Calculated properties

Crystal & Space group & Case & experiment & Theory & Remark & Result \\
\hline
MnFeC2O6 & R-3 & superlattice period 1 + 1 & - & WC & not the ground state; doubtful: it includes the strain energy of another functional's geometry & E_f -1.32 eV/atom \\
Al3PAs2 & Imm2 & - & - & PBE+D3(BJ) & doubtful & electron effective mass 0.32 mₑ \\
InTe & - & 2D form & - & PBE+D3(BJ) & - & computed direct band gap 1.731 eV \\
ordered In0.5Ga0.5Se & - & 2D form & - & PBEsol+D3(BJ) & doubtful & EA 4.31 eV \\
CaSrSi & Pnma & - & - & optB88-vdW & doubtful: it includes the strain energy of another functional's geometry & E_f -0.40 eV/atom \\
cubic CsPbBr3 & Pm-3m & - & CsPbBr3 (Pnma): hole mass = 0.26 m_e (angle-resolved photoelectron spectroscopy) & GGA-PBEsol & - & direction-averaged hole mass mh (harmonic mean) 0.137 mₑ \\
GaTe & - & 2D form, 180°-twisted bilayer, Te-on-Te stacking & - & PBE+D3(BJ) & - & EA 3.88 eV \\
Al2Ga2P3As & Amm2 & superlattice period 1 + 1 & - & AM05 & - & electron effective mass 0.30 mₑ \\
Sc2SeTe2 & - & 2D form, bilayer, parallel stacking, Te over Te & - & PBE+D3(BJ) & - & cell parameter a 4.004 angstrom; mean nearest-neighbor separation 2.775 angstrom; z_max − z_min of the atomic positions 16.44 angstrom; centre-to-centre interlayer spacing 9.739 angstrom \\
AlGaAs2 & P3m1 & 1 + 1 superlattice & - & PBE+D3 & - & electron effective mass 0.08 mₑ \\
AlInGa2Sb4 & P3m1 & superlattice period 1 + 1 & - & GGA-PBE & - & V/N 31.7 A^3/atom \\
SnS2 & - & 2D form, bilayer, 0° twist, S atop Sn & - & LDA & - & EA 5.65 eV \\
GaAlSbAs & Pc & 2 + 2 superlattice & - & LAK & doubtful: it includes the strain energy of another functional's geometry & E_f -0.37 eV/atom \\
ZrS2 & - & 2D form, 2L, θ = 180°, S aligned over a deeper S atom & - & LDA & - & binding energy per unit area between the two layers 0.178 J m-2 \\
ZrSnSe2S2 & P3m1 & superlattice period 2 + 2 & - & LDA & - & V/N 23.1 A^3/atom \\
ordered AlSe0.5S0.5 & - & 2D form & - & PET-OMAD-S+D3(BJ) (machine-learned potential) & - & E_f -0.66 eV/atom \\
MoSe2 & - & 2D form, bilayer, parallel stacking, Se over Se & - & HSE06@PBE & - & ionization energy 5.42 eV \\
HfBiZn & P4/mmm & superlattice period 1 + 1 & - & GGA-PBEsol & - & computed energy gap 0.00 eV \\
ordered Ge0.5Si0.5O2 & P21 & - & - & r²SCAN & - & electron effective mass 0.56 mₑ \\
CrPCl & - & sheet, two layers, turned 180°, P over Cr & - & rev-vdW-DF2 & - & maximum spin magnetic moment on a single atom 2.351 Bohr magnetons; binding energy per unit area between the two layers 0.315 J m-2 \\
ordered HgTe0.5Se0.5 & P3m1 & superlattice period 3 + 3 & - & r²SCAN & - & volumetric mass density 7.735 g/cm^3; mean nearest-neighbor separation 2.746 angstrom; cell parameter a 4.514 angstrom; c lattice constant 22.18 angstrom; mean Se–neighbor distance (4 nearest neighbors) 2.717 angstrom; mean Te–neighbor distance (4 nearest neighbors) 2.821 angstrom \\
K2PtSeS & Pmmm & superlattice period 1 + 1 & - & LDA & - & volumetric mass density 5.338 g/cm^3; mean nearest-neighbor separation 2.721 angstrom; cell parameter a 3.651 angstrom; b 7.012 angstrom; c lattice constant 9.339 angstrom; mean S–neighbor distance (2 nearest neighbors) 2.365 angstrom \\
Fe2MnCoPd2Ni2 & Pmmm & superlattice period 1 + 1 & - & LDA & - & magnetic moment per atom 1.45 Bohr magnetons per atom \\
CoNiGe4 & R-3m & - & - & GGA-PBE & - & average DOS within approximately ±0.4 eV of the Fermi level 0.357 states/eV per atom \\
LiMg & P-6m2 & superlattice period 3 + 3 & - & GGA-PBEsol & - & average DOS within approximately ±0.4 eV of the Fermi level 0.424 states/eV per atom \\
BiSbSe2Te & - & 2D form, 2L, θ = 180°, Se atop Te & - & HSEsol & doubtful & EA 4.68 eV \\
awaruite (Ni3Fe) & - & - & volume = 11.14 Å³/atom (diffraction) & EAM (force field) & - & V/N 11.1 A^3/atom \\
MgVAs2 & P63/mmc & - & - & r²SCAN & - & magnetic moment per atom 0.25 Bohr magnetons per atom \\
Bi2Te3 & - & 2D form, 2L, θ = 180°, Te aligned over a deeper Te atom & - & PBE+D3(BJ) & - & computed energy gap 0.63 eV \\
SnSSe & - & 2D form, bilayer, 0° twist, Se atop Sn & - & PBEsol+D3 & - & binding energy per unit area between the two layers 0.303 J m-2 \\
Al2Ga2PAs2Sb & Amm2 & superlattice period 1 + 1 & - & GGA-PBE & - & V/N 24.5 A^3/atom \\
NbCrAlC & P63mc & - & - & PET-OMat-S (machine-learned potential) & - & bulk modulus B 155 GPa \\